Relaxed structures from a DFT study of interstitial Ru in Te (P3121)

They can include metastable forms and reference structures, such as a clean host or a free molecule. Learned potentials proposed many of the starting structures, and made any amorphous part.

A periodic cell (RuTe54, charge -1, net moment 1 μB), relaxed in HSE06:
55
Lattice="-13.4167 0 0 -6.7084 -11.6192 0 -6.7084 3.8731 11.8911" pbc="T T T"
Te -18.512 -8.813 0.037
Te -9.566 -8.694 0.018
Te -7.274 -4.852 0.028
Te -14.044 -8.883 0.058
Te -16.058 -4.854 0.092
Te -9.565 -1.141 0.068
Te -16.763 -7.848 2.012
Te -12.34 -7.708 1.982
Te -7.834 -7.67 1.991
Te -5.457 -3.825 1.973
Te -7.816 -0.038 1.992
Te -12.314 0.054 1.978
Te -3.322 0.055 1.952
Te -14.348 -3.791 2.078
Te -9.953 -3.826 2.065
Te -18.444 -6.738 3.936
Te -14.047 -6.662 3.914
Te -9.536 -6.608 3.928
Te -11.693 -2.802 3.931
Te -9.555 0.942 3.939
Te -5.036 0.997 3.936
Te -16.136 -2.763 3.959
Te -7.117 -2.834 3.96
Te -13.984 1.061 3.959
Te -14.032 -8.676 5.938
Te -9.548 -8.696 5.936
Te -20.637 -4.9 5.918
Te -11.843 -4.867 5.905
Te -9.609 -1.164 5.886
Te -18.378 -1.115 5.873
Te -18.464 -8.731 5.97
Te -16.204 -4.801 5.965
Te -13.974 -0.979 5.981
Te -7.706 0.061 7.677
Te -21.241 -7.723 7.928
Te -16.735 -7.608 7.905
Te -12.32 -7.647 7.922
Te -18.863 -3.917 7.874
Te -10.109 -3.91 7.917
Te -16.736 -0.014 7.89
Te -14.49 -3.784 7.968
Te -12.199 0.03 7.96
Te -20.875 -3.131 9.717
Te -18.595 0.928 9.813
Te -9.349 1.052 9.789
Te -22.95 -6.798 9.922
Te -18.463 -6.666 9.876
Te -14.025 -6.673 9.895
Te -11.716 -2.852 9.935
Te -16.288 -2.766 9.907
Te -13.942 1.034 9.899
Ru -20.84 -0.685 10.19
Te -18.745 -1.137 11.709
Te -11.752 2.894 11.876
Te -7.348 2.857 11.89

A periodic cell (RuTe54, charge -2), relaxed in HSE06 with forces of up to 0.12 eV/Å left:
55
Lattice="-13.4167 0 0 -6.7084 -11.6192 0 -6.7084 3.8731 11.8911" pbc="T T T"
Te -18.351 -8.973 0.01
Te -11.797 -4.968 0.023
Te -7.326 -4.816 0.022
Te -14.077 -1.179 0.033
Te -9.417 -8.757 0.058
Te -5.081 -0.908 0.086
Ru -15.811 -9.947 0.221
Te -16.315 -5.229 0.154
Te -16.459 -8.008 1.853
Te -12.159 -7.742 2.031
Te -7.62 -7.698 2.039
Te -14.592 -4.011 2.025
Te -10.058 -3.901 1.987
Te -5.608 -3.812 2.018
Te -12.279 -0.144 1.997
Te -3.266 0.027 2.051
Te -7.969 0.315 2.123
Te -11.779 -2.905 3.947
Te -7.349 -2.705 3.909
Te -13.951 -6.818 3.956
Te -9.419 -6.712 3.959
Te -18.492 -6.571 4.029
Te -16.263 -2.962 3.984
Te -13.974 0.957 3.957
Te -4.906 1.096 4.021
Te -9.75 1.185 4.09
Te -14.114 -8.889 5.939
Te -16.346 -5.054 5.95
Te -22.804 -8.726 5.962
Te -18.59 -8.607 5.958
Te -11.711 -4.922 5.97
Te -7.413 -4.713 5.966
Te -18.463 -0.993 5.961
Te -14.002 -1.023 6.011
Te -9.654 -0.964 5.997
Te -12.365 -7.86 7.923
Te -16.737 -7.755 7.9
Te -21.047 -7.653 7.896
Te -14.536 -3.938 7.922
Te -18.996 -3.755 7.863
Te -9.962 -3.773 7.897
Te -16.75 -0.003 7.972
Te -12.284 0.059 7.999
Te -7.934 0.07 7.985
Te -23.113 -6.75 9.643
Te -20.663 -2.664 9.815
Te -14.044 -6.866 9.904
Te -18.343 -6.661 9.917
Te -11.706 -2.972 9.919
Te -16.192 -2.904 9.892
Te -18.532 0.929 9.899
Te -14.036 1.125 9.935
Te -9.615 0.936 9.975
Te -20.389 -4.887 11.674
Te -16.326 2.967 11.835

A periodic cell (RuTe54, net moment 2 μB), relaxed in HSE06:
55
Lattice="-13.4167 0 0 -6.7084 -11.6192 0 -6.7084 3.8731 11.8911" pbc="T T T"
Te -16.282 -5.033 0.026
Te -12.209 -7.757 1.918
Te -7.757 -7.772 1.938
Te -16.72 -7.741 1.931
Te -14.521 -3.918 1.937
Te -5.59 -3.852 1.935
Te -7.747 0.034 1.897
Te -3.328 -0.037 1.938
Te -10.03 -3.881 1.952
Te -12.228 -0.042 1.971
Te -9.476 1.105 3.798
Te -18.425 -6.755 3.857
Te -13.914 -6.755 3.88
Te -9.476 -6.769 3.889
Te -16.227 -2.893 3.892
Te -11.785 -2.916 3.885
Te -7.264 -2.855 3.911
Te -13.98 0.938 3.902
Te -5.008 0.988 3.913
Te -9.53 -0.884 5.84
Te -22.922 -8.808 5.896
Te -13.96 -8.776 5.891
Te -16.232 -4.942 5.885
Te -11.758 -4.943 5.897
Te -7.282 -4.91 5.902
Te -14.065 -1.117 5.886
Te -18.45 -1.03 5.93
Te -18.525 -8.941 5.976
Ru -10.252 1.076 7.463
Te -21.187 -7.778 7.881
Te -16.787 -7.84 7.919
Te -12.213 -7.758 7.875
Te -18.965 -3.884 7.878
Te -14.506 -3.927 7.88
Te -10.036 -3.867 7.865
Te -16.69 -0.011 7.895
Te -12.385 -0.216 8.024
Te -7.809 0.086 7.982
Te -13.921 -6.757 9.841
Te -22.911 -6.729 9.828
Te -20.676 -2.867 9.832
Te -16.204 -2.905 9.847
Te -18.508 -6.765 9.878
Te -11.755 -2.956 9.863
Te -18.388 1.012 9.857
Te -14.091 1.041 9.906
Te -9.496 1.071 10.024
Te -20.674 -4.903 11.835
Te -18.439 -1.043 11.846
Te -16.204 2.861 11.835
Te -25.159 -4.989 11.872
Te -16.205 -4.939 11.855
Te -14.041 -1.025 11.877
Te -20.651 2.834 11.87
Te -11.843 2.829 11.884

A periodic cell (RuTe54, charge +2), relaxed in DD-RSH-CAM:
55
Lattice="-13.4167 0 0 -6.7084 -11.6192 0 -6.7084 3.8731 11.8911" pbc="T T T"
Te -13.979 -8.834 0.009
Te -9.566 -8.758 0.045
Te -11.768 -4.897 0.018
Te -7.287 -4.943 0.019
Te -9.442 -1.133 0.009
Te -5.071 -1.081 0.037
Te -16.669 -7.79 1.821
Te -12.17 -7.819 1.925
Te -12.311 -0.053 1.943
Te -7.576 -0.085 1.91
Te -7.808 -7.731 2.016
Te -9.978 -3.869 2.005
Te -14.481 -3.806 1.997
Te -5.481 -3.848 1.989
Te -3.267 -0.021 1.983
Te -9.597 0.737 3.788
Te -13.973 -6.842 3.906
Te -18.276 -6.638 3.916
Te -13.98 1.002 3.941
Te -5.037 0.977 3.937
Te -9.546 -6.712 3.967
Te -7.247 -2.852 3.951
Te -16.223 -2.78 3.968
Te -11.738 -2.85 3.969
Ru -16.16 -8.41 4.359
Te -14.018 -8.938 5.825
Te -18.255 -8.741 5.888
Te -22.989 -8.828 5.959
Te -20.704 -4.907 5.959
Te -11.755 -4.877 6.025
Te -16.2 -4.804 6.034
Te -9.512 -1.178 6.009
Te -18.489 -1.083 5.98
Te -14.018 -1.076 5.969
Te -21.228 -7.778 7.913
Te -18.952 -3.836 7.942
Te -12.226 -0.074 7.944
Te -16.706 0.003 7.947
Te -7.757 -0.007 7.934
Te -12.339 -7.69 7.988
Te -16.728 -7.612 8.026
Te -9.944 -3.866 7.967
Te -14.456 -3.775 7.994
Te -22.921 -6.8 9.892
Te -14.027 -6.66 9.92
Te -11.738 -2.897 9.928
Te -20.705 -2.813 9.886
Te -16.24 -2.755 9.93
Te -18.456 1.042 9.908
Te -13.966 0.989 9.889
Te -9.548 1.066 9.863
Te -18.505 -6.675 9.957
Te -11.848 -5.086 11.846
Te -9.532 -0.949 11.875
Te -7.387 2.793 11.879

A periodic cell (RuTe54, charge +1, net moment 1 μB), relaxed in DD-RSH-CAM:
55
Lattice="-13.4167 0 0 -6.7084 -11.6192 0 -6.7084 3.8731 11.8911" pbc="T T T"
Te -14 -8.752 0.026
Te -9.513 -8.784 0.032
Te -5.063 -8.714 0.01
Te -11.676 -4.947 0.036
Te -7.29 -4.898 0.043
Te -5.07 -1.003 0.034
Te -12.195 -0.033 1.81
Te -7.706 -0.066 1.942
Te -16.725 -7.669 1.999
Te -12.225 -7.732 2.011
Te -7.725 -7.688 1.995
Te -14.552 -3.898 1.951
Te -9.829 -3.904 1.951
Te -5.496 -3.851 2.013
Te -3.313 0.023 2.009
Te -11.844 -3.092 3.824
Te -9.533 0.887 3.907
Te -13.842 1.072 3.873
Te -13.975 -6.72 3.973
Te -9.48 -6.697 3.959
Te -18.461 -6.65 3.966
Te -16.204 -2.844 3.961
Te -7.275 -2.845 3.96
Te -5.048 1.041 3.97
Ru -11.758 -0.619 4.41
Te -9.585 -1.155 5.888
Te -13.851 -0.977 5.933
Te -22.922 -8.768 5.96
Te -13.997 -8.779 6.012
Te -18.446 -8.71 6.01
Te -11.746 -5.025 6.018
Te -20.722 -4.912 5.993
Te -16.253 -4.936 5.978
Te -18.5 -1.043 5.982
Te -21.175 -7.709 7.943
Te -14.466 -3.911 7.944
Te -16.717 0.011 7.941
Te -16.708 -7.656 7.979
Te -12.205 -7.744 7.956
Te -10.003 -3.861 7.961
Te -18.946 -3.837 7.959
Te -12.223 0.115 8.032
Te -7.778 0.06 7.998
Te -22.935 -6.697 9.891
Te -13.989 -6.749 9.907
Te -18.466 -6.629 9.929
Te -16.193 -2.853 9.9
Te -20.686 -2.794 9.915
Te -11.787 -2.809 9.881
Te -18.407 1.007 9.931
Te -9.542 1.063 9.887
Te -13.986 1.097 9.96
Te -7.39 2.7 11.824
Te -9.615 -1.066 11.876
Te -16.207 2.778 11.881

A periodic cell (RuTe54), relaxed in DD-RSH-CAM:
55
Lattice="-13.4167 0 0 -6.7084 -11.6192 0 -6.7084 3.8731 11.8911" pbc="T T T"
Te -5.162 -1.075 0.005
Te -16.296 -5.117 0.054
Te -16.71 -7.772 1.948
Te -7.709 -7.755 1.94
Te -12.184 -7.746 1.906
Te -14.501 -3.905 1.94
Te -5.569 -3.825 1.925
Te -7.715 0.018 1.884
Te -3.268 -0.028 1.941
Te -10.007 -3.856 1.958
Te -12.21 -0.051 1.964
Te -18.459 -6.734 3.849
Te -9.468 1.089 3.798
Te -13.912 -6.715 3.872
Te -9.474 -6.742 3.881
Te -11.822 -2.875 3.878
Te -16.233 -2.847 3.877
Te -7.273 -2.805 3.897
Te -13.996 0.953 3.897
Te -4.994 1.029 3.905
Te -16.258 -4.96 5.85
Te -22.916 -8.825 5.892
Te -13.959 -8.788 5.872
Te -11.778 -4.952 5.896
Te -7.273 -4.935 5.88
Te -14.111 -1.152 5.883
Te -18.435 -1.03 5.91
Te -9.534 -0.887 5.91
Te -18.54 -9.012 6.023
Ru -10.243 1.036 7.513
Te -16.779 -7.896 7.928
Te -21.141 -7.782 7.878
Te -12.18 -7.741 7.87
Te -18.933 -3.89 7.862
Te -14.492 -3.931 7.866
Te -10.024 -3.878 7.886
Te -16.672 0.016 7.901
Te -12.387 -0.192 8.049
Te -7.752 0.155 7.955
Te -22.92 -6.708 9.819
Te -13.911 -6.731 9.847
Te -16.203 -2.883 9.845
Te -20.665 -2.836 9.808
Te -18.522 -6.75 9.889
Te -11.775 -2.94 9.869
Te -18.403 1.066 9.859
Te -14.108 1.092 9.915
Te -9.567 1.007 10.043
Te -20.688 -4.925 11.821
Te -16.231 2.826 11.814
Te -25.196 -5.037 11.869
Te -16.205 -4.966 11.853
Te -18.459 -1.042 11.856
Te -14.055 -1.032 11.879
Te -20.699 2.779 11.857

A periodic cell (RuTe54, charge -1, net moment 1 μB), relaxed in DD-RSH-CAM with forces of up to 0.11 eV/Å left:
55
Lattice="-13.4167 0 0 -6.7084 -11.6192 0 -6.7084 3.8731 11.8911" pbc="T T T"
Te -14.064 -8.922 0.041
Te -18.52 -8.831 0.036
Te -9.585 -8.714 0.012
Te -7.295 -4.877 0.031
Te -5.072 -0.993 0.004
Te -0.655 -1.025 0.002
Te -16.089 -4.886 0.083
Te -9.568 -1.143 0.07
Te -16.733 -7.839 2.012
Te -12.32 -7.714 1.976
Te -7.811 -7.673 1.991
Te -9.939 -3.814 2.05
Te -5.445 -3.822 1.986
Te -7.774 -0.017 2.001
Te -12.286 0.065 1.98
Te -3.299 0.057 1.955
Te -14.354 -3.776 2.068
Te -18.448 -6.717 3.937
Te -14.05 -6.65 3.92
Te -9.548 -6.606 3.932
Te -11.716 -2.788 3.919
Te -9.556 0.981 3.929
Te -5.053 1.031 3.928
Te -7.153 -2.816 3.964
Te -16.159 -2.746 3.973
Te -13.987 1.083 3.961
Te -14.046 -8.712 5.941
Te -9.564 -8.733 5.941
Te -20.646 -4.94 5.913
Te -11.857 -4.903 5.911
Te -9.625 -1.174 5.88
Te -18.402 -1.143 5.871
Te -18.473 -8.763 5.965
Te -16.218 -4.837 5.976
Te -13.989 -1.01 5.983
Te -7.693 0.033 7.694
Te -21.213 -7.723 7.931
Te -16.703 -7.609 7.902
Te -12.296 -7.633 7.921
Te -18.828 -3.928 7.867
Te -10.081 -3.893 7.902
Te -16.707 -0.014 7.888
Te -14.461 -3.787 7.962
Te -12.179 0.039 7.961
Te -20.853 -3.108 9.709
Te -18.59 0.948 9.816
Te -9.364 1.068 9.809
Te -22.956 -6.766 9.92
Te -18.463 -6.659 9.871
Te -14.03 -6.631 9.891
Te -11.754 -2.843 9.904
Te -16.304 -2.742 9.897
Te -13.95 1.052 9.9
Ru -20.838 -0.657 10.233
Te -18.712 -1.151 11.719

A periodic cell (RuTe54, charge -2), relaxed in DD-RSH-CAM:
55
Lattice="-13.4167 0 0 -6.7084 -11.6192 0 -6.7084 3.8731 11.8911" pbc="T T T"
Te -9.481 -8.779 0.045
Te -11.791 -4.969 0.022
Te -7.332 -4.859 0.025
Te -14.119 -1.19 0.027
Te -16.314 -5.207 0.132
Te -5.102 -0.952 0.061
Ru -15.87 -9.932 0.275
Te -16.391 -7.963 1.918
Te -7.649 -7.72 2.039
Te -14.561 -3.972 2.016
Te -10.032 -3.888 1.992
Te -5.56 -3.843 2.004
Te -12.288 -0.109 2.001
Te -3.272 0.035 2.033
Te -12.088 -7.707 2.065
Te -7.955 0.246 2.092
Te -11.793 -2.882 3.941
Te -7.31 -2.782 3.929
Te -18.488 -6.677 3.971
Te -13.891 -6.741 3.992
Te -9.441 -6.687 3.984
Te -16.274 -2.92 3.97
Te -14.014 0.975 3.966
Te -4.958 1.098 4.006
Te -9.698 1.189 4.093
Te -16.344 -5.051 5.941
Te -11.761 -4.97 5.948
Te -14.08 -8.864 5.965
Te -22.888 -8.76 5.986
Te -18.557 -8.687 5.957
Te -7.355 -4.847 5.968
Te -18.479 -1.021 5.96
Te -14.025 -1.042 6.008
Te -9.655 -1.01 6.004
Te -21.054 -7.7 7.903
Te -16.691 -7.73 7.911
Te -14.519 -3.928 7.917
Te -18.944 -3.786 7.871
Te -9.956 -3.769 7.869
Te -12.32 -7.811 7.968
Te -16.732 0.018 7.968
Te -12.254 0.066 7.994
Te -7.89 0.066 7.975
Te -23.104 -6.647 9.677
Te -20.655 -2.662 9.801
Te -14.116 -6.833 9.9
Te -18.422 -6.653 9.907
Te -16.202 -2.877 9.888
Te -11.707 -2.93 9.88
Te -18.54 0.98 9.893
Te -9.624 0.972 9.949
Te -14.035 1.13 9.93
Te -20.457 -4.835 11.727
Te -25.034 -5.106 11.826
Te -16.37 2.971 11.865

A periodic cell (RuTe54, net moment 2 μB), relaxed in DD-RSH-CAM with forces of up to 0.11 eV/Å left:
55
Lattice="-13.4167 0 0 -6.7084 -11.6192 0 -6.7084 3.8731 11.8911" pbc="T T T"
Te -16.279 -5.042 0.023
Te -12.188 -7.756 1.924
Te -7.739 -7.773 1.942
Te -16.708 -7.748 1.944
Te -14.49 -3.909 1.942
Te -5.561 -3.856 1.924
Te -7.72 0.028 1.894
Te -3.303 -0.038 1.942
Te -10.005 -3.883 1.952
Te -12.21 -0.037 1.977
Te -9.474 1.101 3.808
Te -18.447 -6.717 3.859
Te -13.924 -6.739 3.883
Te -9.485 -6.749 3.891
Te -16.237 -2.868 3.888
Te -11.788 -2.898 3.881
Te -7.264 -2.839 3.897
Te -13.998 0.954 3.908
Te -5.019 1.007 3.911
Te -9.529 -0.934 5.844
Te -22.937 -8.829 5.899
Te -13.973 -8.798 5.895
Te -16.251 -4.956 5.881
Te -11.768 -4.961 5.899
Te -7.295 -4.928 5.901
Te -14.091 -1.152 5.888
Te -18.46 -1.055 5.924
Te -18.537 -8.922 5.967
Ru -10.218 1.093 7.423
Te -21.172 -7.773 7.889
Te -16.769 -7.799 7.917
Te -12.193 -7.754 7.88
Te -18.947 -3.881 7.881
Te -14.489 -3.924 7.879
Te -10.01 -3.873 7.868
Te -16.679 -0.011 7.897
Te -12.385 -0.2 8.009
Te -7.786 0.057 7.984
Te -22.925 -6.706 9.829
Te -13.93 -6.736 9.845
Te -20.683 -2.855 9.839
Te -16.216 -2.887 9.846
Te -18.52 -6.734 9.875
Te -11.757 -2.927 9.859
Te -18.402 1.031 9.859
Te -14.102 1.051 9.907
Te -9.496 1.076 10.02
Te -20.689 -4.928 11.842
Te -18.454 -1.065 11.849
Te -16.22 2.838 11.836
Te -25.181 -5.003 11.868
Te -16.224 -4.961 11.856
Te -14.057 -1.061 11.877
Te -20.659 2.816 11.882
Te -11.845 2.802 11.876

A periodic cell (Te54), relaxed in HSE06:
54
Lattice="-13.4167 0 0 -6.7084 -11.6192 0 -6.7084 3.8731 11.8911" pbc="T T T"
Te -18.476 -8.781 0.009
Te -14 -8.773 0.016
Te -9.504 -8.78 0.022
Te -16.254 -4.923 0.018
Te -11.755 -4.924 0.015
Te -7.287 -4.877 0.012
Te -14.012 -1.072 0.018
Te -9.529 -1.019 0.009
Te -5.045 -1.011 0.024
Te -12.268 -7.751 1.995
Te -16.747 -7.741 1.993
Te -7.764 -7.736 1.994
Te -14.516 -3.894 1.991
Te -10.028 -3.874 1.989
Te -5.557 -3.843 1.991
Te -12.279 -0.021 1.99
Te -7.804 0.017 1.99
Te -3.301 0.004 1.999
Te -9.488 -6.732 3.946
Te -11.748 -2.889 3.948
Te -7.274 -2.832 3.943
Te -9.523 1.011 3.944
Te -13.981 -6.759 3.953
Te -18.447 -6.722 3.952
Te -16.212 -2.886 3.96
Te -13.978 0.996 3.951
Te -5.022 1.013 3.95
Te -22.92 -8.763 5.96
Te -18.475 -8.764 5.957
Te -14.012 -8.813 5.961
Te -20.704 -4.87 5.958
Te -16.237 -4.928 5.972
Te -11.763 -4.925 5.96
Te -18.463 -1.023 5.964
Te -14.002 -1.043 5.957
Te -9.547 -1.032 5.954
Te -12.274 -7.777 7.937
Te -21.196 -7.718 7.935
Te -16.735 -7.745 7.938
Te -14.493 -3.891 7.942
Te -10.031 -3.869 7.932
Te -18.974 -3.843 7.938
Te -16.725 0 7.945
Te -12.273 0.014 7.936
Te -7.819 -0.002 7.942
Te -13.979 -6.78 9.9
Te -22.924 -6.725 9.887
Te -18.435 -6.724 9.9
Te -20.691 -2.853 9.898
Te -16.196 -2.878 9.901
Te -11.75 -2.867 9.892
Te -18.448 0.992 9.901
Te -13.977 1.037 9.896
Te -9.525 1 9.903

A periodic cell (RuTe54, charge +1, net moment 1 μB), relaxed in HSE06:
55
Lattice="-13.4167 0 0 -6.7084 -11.6192 0 -6.7084 3.8731 11.8911" pbc="T T T"
Te -18.467 -8.837 0.018
Te -7.342 -4.844 0.006
Te -13.958 -0.99 0.019
Te -5.127 -1.02 0.034
Te -16.298 -5.048 0.083
Te -7.742 0.027 1.907
Te -16.706 -7.739 1.974
Te -12.209 -7.713 1.953
Te -7.778 -7.707 1.958
Te -14.532 -3.873 1.972
Te -10.05 -3.834 1.986
Te -5.606 -3.831 1.975
Te -12.22 0.001 1.999
Te -3.323 0.02 1.98
Te -9.445 1.1 3.824
Te -18.421 -6.747 3.896
Te -13.918 -6.685 3.904
Te -9.5 -6.711 3.911
Te -16.231 -2.831 3.925
Te -11.79 -2.847 3.935
Te -13.975 1.021 3.919
Te -5.023 1.035 3.937
Te -7.287 -2.85 3.957
Te -9.536 -8.766 5.921
Te -13.973 -8.703 5.906
Te -20.708 -4.916 5.94
Te -16.22 -4.877 5.919
Te -11.773 -4.898 5.938
Te -14.094 -1.037 5.896
Te -18.566 -8.879 6.016
Te -18.464 -0.99 5.956
Te -9.546 -0.825 5.951
Ru -10.288 1.132 7.504
Te -21.236 -7.734 7.92
Te -12.237 -7.707 7.907
Te -18.968 -3.877 7.909
Te -14.509 -3.854 7.915
Te -10.053 -3.834 7.912
Te -16.735 0.042 7.925
Te -16.862 -7.808 7.97
Te -7.784 0.168 8.006
Te -12.427 -0.159 8.067
Te -22.957 -6.687 9.871
Te -13.941 -6.704 9.874
Te -20.668 -2.85 9.863
Te -11.761 -2.921 9.912
Te -16.221 -2.831 9.874
Te -18.433 1.069 9.887
Te -14.106 1.134 9.944
Te -18.561 -6.718 9.954
Te -9.526 1.042 10.059
Te -20.682 -4.874 11.876
Te -16.22 -4.873 11.884
Te -18.467 -0.995 11.889
Te -16.232 2.867 11.855

A periodic cell (RuTe54, net moment 2 μB), relaxed in DD-RSH-CAM:
55
Lattice="-13.4167 0 0 -6.7084 -11.6192 0 -6.7084 3.8731 11.8911" pbc="T T T"
Te -5.113 -8.732 0.04
Te -11.762 -4.949 0.044
Te -2.916 -4.943 0.04
Te -9.503 -1.114 0.029
Te -0.683 -1.149 0.007
Te -14.048 -8.78 0.059
Te -9.564 -8.784 0.064
Te -7.321 -4.889 0.082
Te -5.093 -1.045 0.07
Te -12.195 0.04 1.847
Te -16.769 -7.688 2.028
Te -12.278 -7.74 2.037
Te -7.799 -7.676 2.02
Te -14.558 -3.899 2.01
Te -9.94 -3.934 1.983
Te -7.753 -0.039 1.998
Te -3.315 0.004 2.035
Te -5.541 -3.853 2.053
Te -11.895 -3.072 3.875
Te -13.933 1.027 3.897
Te -18.507 -6.688 3.999
Te -14.035 -6.741 4.005
Te -9.543 -6.69 3.989
Te -16.245 -2.848 4.005
Te -7.325 -2.827 3.99
Te -9.576 0.955 3.951
Te -5.063 1.031 3.993
Ru -11.847 -0.569 4.455
Te -9.651 -1.139 5.927
Te -22.987 -8.772 5.997
Te -18.518 -8.776 6.024
Te -14.055 -8.817 6.039
Te -11.826 -5.035 6.047
Te -20.765 -4.912 6.013
Te -16.297 -4.944 6.019
Te -18.505 -1.036 6.014
Te -13.925 -1.003 6.06
Te -12.272 -7.766 7.992
Te -21.224 -7.724 7.964
Te -16.767 -7.705 7.992
Te -18.996 -3.852 7.986
Te -14.527 -3.943 8.005
Te -10.068 -3.877 7.986
Te -16.732 0.03 7.98
Te -7.806 0.036 8.029
Te -12.211 0.085 8.065
Te -14.04 -6.761 9.939
Te -22.966 -6.724 9.933
Te -20.742 -2.81 9.94
Te -16.254 -2.847 9.937
Te -11.82 -2.809 9.918
Te -9.541 1.045 9.941
Te -18.504 -6.685 9.951
Te -18.443 1.025 9.956
Te -14.002 1.081 9.98

A periodic cell (RuTe54), relaxed in r2SCAN+rVV10:
55
Lattice="-13.4167 0 0 -6.7084 -11.6192 0 -6.7084 3.8731 11.8911" pbc="T T T"
Te -2.963 -4.969 0.03
Te -14.073 -8.773 0.061
Te -9.55 -8.776 0.073
Te -5.128 -8.768 0.074
Te -11.719 -4.96 0.053
Te -7.311 -4.901 0.08
Te -5.1 -1.027 0.098
Te -12.212 -0.008 1.817
Te -16.77 -7.689 2.047
Te -12.277 -7.738 2.04
Te -7.764 -7.641 2.025
Te -14.584 -3.918 1.988
Te -9.873 -3.912 1.968
Te -7.758 -0.07 1.967
Te -5.512 -3.846 2.063
Te -3.287 0.036 2.065
Te -11.92 -3.108 3.838
Te -9.648 0.897 3.919
Te -13.88 1.102 3.935
Te -18.52 -6.652 4.01
Te -14.033 -6.747 4.019
Te -9.54 -6.657 3.984
Te -16.237 -2.84 4.004
Te -7.36 -2.802 3.995
Te -5.058 1.055 4.008
Ru -11.876 -0.653 4.368
Te -9.721 -1.177 5.858
Te -22.981 -8.766 6.002
Te -16.292 -4.964 6.027
Te -7.371 -4.902 6.025
Te -18.526 -1.036 6.032
Te -13.903 -0.981 6.012
Te -18.549 -8.761 6.051
Te -14.05 -8.848 6.08
Te -11.839 -5.075 6.06
Te -12.234 -7.769 7.997
Te -21.206 -7.711 7.965
Te -16.747 -7.674 8.012
Te -14.484 -3.939 7.986
Te -10.07 -3.875 7.983
Te -18.997 -3.831 7.993
Te -16.685 0.028 7.979
Te -7.764 0.046 8.066
Te -12.197 0.083 8.098
Te -14.046 -6.762 9.937
Te -22.983 -6.71 9.927
Te -20.761 -2.769 9.94
Te -16.229 -2.834 9.922
Te -11.843 -2.829 9.927
Te -9.549 1.061 9.927
Te -18.499 -6.645 9.971
Te -18.415 1.042 9.97
Te -13.986 1.12 9.996
Te -7.45 2.644 11.867
Te -16.235 2.717 11.882
